{"formula": "kesterite-type Cu2ZnGeSe4", "case": "neutral vacant Ge site (Va_Ge), pure-element reservoirs, 32-atom supercell", "xc": "LDA", "formation energy [eV]": 2.28}
{"formula": "monoclinic Cr3Se4", "sg": "C2/m", "case": "(110) surface, 3.5 Å film", "xc": "RPBE", "work function [eV]": 4.77}
{"formula": "orthorhombic FeNiB2", "sg": "Pmn21, orthorhombic", "case": "(100) surface plane, film 6.1 angstroms in thickness", "xc": "PBEsol", "remark": "doubtful", "work function [eV]": 5.17}
{"formula": "SiGe", "sg": "C2/m", "case": "(001) surface, 13.4 Å film, hydrogen-capped", "xc": "PBEsol", "calculated smallest direct gap [eV]": 1.054}
{"formula": "Al3In5Ga2As10", "sg": "Pm", "xc": "PBEsol", "energy of mixing from In4GaAs5 and Al4GaAs5 in the Cm structure [meV/atom]": 6.250}
{"formula": "orthorhombic PbCdS2", "sg": "Pmn21, orthorhombic", "xc": "PET-MAD-S 1.6 (machine-learned potential)", "volume [Å³/atom]": 24.7}
{"formula": "Zr2SnGeO8", "sg": "Immm", "xc": "SevenNet-l3i5 (machine-learned potential)", "elastic Debye temperature [K]": 563.9}
{"formula": "h-TiAl2", "xc": "PBE", "density of states within about 0.2 eV of the Fermi level [states/eV per atom]": 0.444}
{"formula": "PtPdSi", "sg": "C2/m", "case": "Au substituting for Pd, 1 in 8", "xc": "PBEsol", "lattice constant a [Å]": 7.142, "lattice constant b [Å]": 3.925, "lattice constant c [Å]": 7.161, "mean distance from the doped site to its 10 nearest neighbours [Å]": 2.714, "change in volume per atom [%]": 1.070}
{"formula": "tetragonal NbW2CrP2", "sg": "P4mm, tetragonal", "case": "substitutional Mn impurity at the Nb site (Mn_Nb), substituted fraction x = 1/4", "xc": "PBE", "substitution energy [eV]": 0.93}
{"formula": "monoclinic ThPd4Al8", "sg": "C2/m, monoclinic", "case": "neutral vacant Al site (Va_Al) (10-fold site), pure-element reservoirs, 26-atom supercell", "xc": "PET-MAD-S 1.6 (machine-learned potential)", "formation energy [eV]": 1.66}
{"formula": "PdTa2S3Se3", "sg": "Cm", "case": "sheet, 1 layer", "xc": "PBE+D3(BJ)", "formation energy [eV/atom]": -0.70}
{"formula": "tetragonal CdZnS2", "sg": "P-4m2, tetragonal", "case": "substitutional Al impurity at the Cd site (Al_Cd), substituted fraction x = 1/8", "xc": "PBE", "substitution energy [eV]": 0.08}
{"formula": "hexagonal TaPbSe2", "sg": "P-6m2, hexagonal", "xc": "PBE", "lattice constant a [Å]": 3.481, "lattice constant c [Å]": 9.507, "density [g/cm³]": 9.089, "mean distance to the nearest neighbour [Å]": 2.729, "shortest distance between two atoms [Å]": 2.609, "measured": "a = 3.44, c = 9.35 Å (diffraction)"}
{"formula": "hexagonal W3MoTe8", "sg": "P-6m2, hexagonal", "case": "substitutional As impurity at the Te site (As_Te) (site 1 of 4), doped with 12.5% arsenic", "xc": "PBEsol0", "calculated gap between filled and empty levels [eV]": 0.000}
{"formula": "tetragonal CuRh2Se4", "sg": "I41/amd, tetragonal", "case": "neutral vacant Se site (Va_Se), pure-element reservoirs, 28-atom supercell", "xc": "AM05", "remark": "doubtful: it includes the strain energy of another functional's geometry", "formation energy [eV]": 2.14}